DFT results

* CeRh2P2 (P4/nmm): PBEsol lattice parameter a 4.109 Å, lattice constant c 9.414 Å, theoretical density 8.525 g cm⁻³, nearest-neighbor distance averaged over all atoms 2.495 Å, min. internuclear distance 2.316 Å
* Ir3Rh (I4/mmm): PBEsol lattice parameter a 3.818 Å, lattice constant c 7.641 Å
* cadmium tin phosphide (R3m), point defect Te_P (next to 3 Cd and 1 Sn), dopant: Te, 12.5%: PBEsol lattice parameter a 4.266 Å, lattice constant c 20.27 Å, doped-site bond distance d_avg, averaged over the 4 nearest neighbours 2.780 Å, relative change in volume per atom 5.116 %
* InGaTe2 (P-6m2), Fe substituting for Ga, 1 in 8: PBE+D3(BJ) lattice parameter a 4.205 Å, lattice constant c 16.75 Å, doped-site bond distance d_avg, averaged over the 4 nearest neighbours 2.530 Å, relative change in volume per atom -1.248 %
* pyrite-type zinc diselenide (Pa-3): PBEsol lattice parameter a 6.234 Å, theoretical density 6.124 g cm⁻³, nearest-neighbor distance averaged over all atoms 2.458 Å, min. internuclear distance 2.378 Å [lab value: a = 6.293 Å]
* RuCoNi2Si8 (P2/m), Zn substituting for Ni (site 2 of 2), 1 in 4: PBE lattice parameter a 6.781 Å, b-axis length 3.909 Å, lattice constant c 6.732 Å, doped-site bond distance d_avg, averaged over the 8 nearest neighbours 2.505 Å, relative change in volume per atom 2.950 %
* ZnPtAs2 (R3m): PBE lattice parameter a 4.084 Å, lattice constant c 18.80 Å, theoretical density 7.527 g cm⁻³, nearest-neighbor distance averaged over all atoms 2.427 Å, min. internuclear distance 2.414 Å
* Co (Fm-3m): PBE lattice parameter a 3.515 Å [lab value: a = 3.561 Å (cubic)]
* In4GaAs5 (Imm2): PBE lattice parameter a 4.312 Å, b-axis length 21.57 Å, lattice constant c 6.096 Å, theoretical density 5.292 g cm⁻³, nearest-neighbor distance averaged over all atoms 2.603 Å, min. internuclear distance 2.498 Å
* TeSe (C2), point defect Br_Te (site 2 of 2), dopant: Br, 8.33%: PBEsol lattice parameter a 13.23 Å, b-axis length 4.169 Å, lattice constant c 7.172 Å, doped-site bond distance d_avg, averaged over the 2 nearest neighbours 2.877 Å, relative change in volume per atom -0.632 %
* blue gold (AuIn2), point defect Ag_Au, dopant: Ag, 12.5%: PBEsol lattice parameter a 6.528 Å, doped-site bond distance d_avg, averaged over the 8 nearest neighbours 2.827 Å, relative change in volume per atom 0.205 %
* chalcopyrite ZnGeAs2 (I-42d), under +3% of biaxial strain in the (001) plane: PBEsol lattice parameter a 5.829 Å, lattice constant c 10.87 Å [lab value: unstrained ZnGeAs2 (chalcopyrite, I-42d): a = 5.672, c = 11.153 Å (298 K)]
* Ni3CuAl4 (R-3m), Ga substituting for Al (14-fold site), 25% Ga: PBEsol lattice parameter a 4.079 Å, lattice constant c 20.00 Å, doped-site bond distance d_avg, averaged over the 14 nearest neighbours 2.661 Å, relative change in volume per atom 0.193 %
* MgZnSe2 (P63mc), point defect Sb_Mg, dopant: Sb, 12.5%: PBEsol lattice parameter a 4.084 Å, lattice constant c 13.71 Å, doped-site bond distance d_avg, averaged over the 4 nearest neighbours 2.801 Å, relative change in volume per atom 2.089 %
* rock-salt magnesium sulfide, point defect As_S, on 1 of 27 sublattice sites: r2SCAN lattice parameter a 5.217 Å, doped-site bond distance d_avg, averaged over the 6 nearest neighbours 2.665 Å, relative change in volume per atom 0.783 %
* TiNbO4 (I-4m2): r2SCAN lattice parameter a 3.905 Å, lattice constant c 9.758 Å, theoretical density 4.569 g cm⁻³, nearest-neighbor distance averaged over all atoms 1.997 Å, min. internuclear distance 1.995 Å
* ScGaN2 (R-3m), point defect Cd_Sc, on 1 of 7 sublattice sites: PBEsol lattice parameter a 3.108 Å, lattice constant c 14.91 Å, doped-site bond distance d_avg, averaged over the 6 nearest neighbours 2.300 Å, relative change in volume per atom 1.265 %
* BaSrTa2O6 (P4/mmm), point defect F_O (site 1 of 3), on 1 of 24 sublattice sites: r2SCAN lattice parameter a 4.061 Å, lattice constant c 8.174 Å, doped-site bond distance d_avg, averaged over the 2 nearest neighbours 2.141 Å, relative change in volume per atom 0.622 %
* iron(II) sulfide (P4/nmm): rev-vdW-DF2 lattice parameter a 3.571 Å, lattice constant c 4.973 Å, theoretical density 4.603 g cm⁻³, nearest-neighbor distance averaged over all atoms 2.165 Å, average interlayer spacing 4.973 Å [lab value: a = 3.675, c = 5.03 Å (mackinawite, sulfur-deficient FeS1-x, x 0.04-0.07), density 4.3 g/cm³ (mackinawite, natural mineral, minor Ni, calculated from X-ray cell)]
* LuSc2N3 (C2/m), point defect Ba_Lu, on 1 of 5 sublattice sites: PBE lattice parameter a 5.719 Å, b-axis length 9.949 Å, lattice constant c 3.302 Å, doped-site bond distance d_avg, averaged over the 6 nearest neighbours 2.544 Å, relative change in volume per atom 4.237 %
* HfZrS4, free-standing 2D crystal: PBE lattice parameter a 3.666 Å, b-axis length 6.350 Å, nearest-neighbor distance averaged over all atoms 2.559 Å, thickness d from the bottommost to the topmost atom 2.898 Å, average bond length from S to its 3 closest atoms 2.564 Å
* zinc-blende gallium bismuthide (F-43m): PBEsol lattice parameter a 6.332 Å, theoretical density 7.292 g cm⁻³, nearest-neighbor distance averaged over all atoms 2.742 Å, min. internuclear distance 2.742 Å
* Ba2TaSnO6 (P4/mmm), point defect Bi_Ta, on 1 of 4 sublattice sites: PBE lattice parameter a 4.256 Å, lattice constant c 8.568 Å, doped-site bond distance d_avg, averaged over the 6 nearest neighbours 2.312 Å, relative change in volume per atom 3.358 %
* reidite (ZrSiO4) (I41/a), N substituting for O, 12.5% N: PBEsol lattice parameter a 4.764 Å, lattice constant c 10.51 Å, d_avg (doped site to nearest atom) 1.738 Å, relative change in volume per atom 1.623 %